Formula & Space group & Theory & Atomic volume [Å³/atom] & measured \\
\hline
SnGe$_{6}$As & P$\bar{3}$m1 & r2SCAN & 24 & - \\
Sn$_{7}$Mg$_{2}$Te$_{10}$ & P4/mmm & r2SCAN+rVV10 & 31 & - \\
AlFe$_{3}$N$_{4}$ & P$\bar{4}$m2 & r2SCAN & 11 & - \\
Sn$_{2}$Mg$_{4}$Te$_{3}$I$_{6}$ & P$\bar{3}$m1 & r2SCAN+rVV10 & 33 & - \\
Ta$_{7}$Ba$_{2}$O$_{8}$NS & P4/nmm & r2SCAN & 15 & - \\
Bi$_{2}$S$_{3}$ & P6$_{3}$mc & rev-vdW-DF2 & 26 & Bi2S3 (Pnma): volume = 24.91 Å³/atom (diffraction) \\
K2ZnZrSeS3 & Cm & r2SCAN & 24 & - \\
Mo2N & Cmcm & r2SCAN & 12 & Mo2N (I41/amd): volume = 11.76 Å³/atom (diffraction) \\